GW (G0W0@PBE) run on AsFe2S2Sb (P2_1) finished: computed band gap = 1.0 eV
PBE0@PBE run on AuBr (P42/ncm), sheet, 4 layers finished: computed band gap = 3.2 eV
GGA-PBE run on AuGa (Pnma), (010) facet, 7.5 Å thin film finished: computed band gap = 0.0 eV; vs expt.: bulk AuGa (Pnma): band gap = 0 eV (a metal, no gap)
r²SCAN+SOC run on AgTh2 (I4/mcm) finished: computed band gap = 0.0 eV; vs expt.: band gap = 0 eV (a metal, no gap)
HSE06@PBE run on Ca2F6Sr (Immm) finished: computed band gap = 9.0 eV
r²SCAN+rVV10 run on Pb4S4SeSn (I4mm), (100) facet, 8.5 Å thin film finished: computed band gap = 1.4 eV
r²SCAN run on WC-type MoN (P-6m2), (11-20) facet, 8.6 Å thin film finished: computed band gap = 0.0 eV; vs expt.: bulk MoN (P63mc): band gap = 0 eV (a metal, no gap)
HSE06+D3(BJ) run on In2O3 (P3_121) finished: computed band gap = 1.7 eV; vs expt.: In2O3 (bixbyite): band gap = 2.7 eV (approximate, at zone centre, ARPES)
WC run on MoReS5SeW, 2D sheet finished: computed band gap = 0.0 eV
SCAN run on InS2Sb3Se4, 2D sheet finished: computed band gap = 0.8 eV
HSE06@PBE run on GaHSiSr (P3m1) finished: computed band gap = 1.0 eV
HSE06@PBE run on N8NbO8SbTa6 (P1) finished: computed band gap = 3.4 eV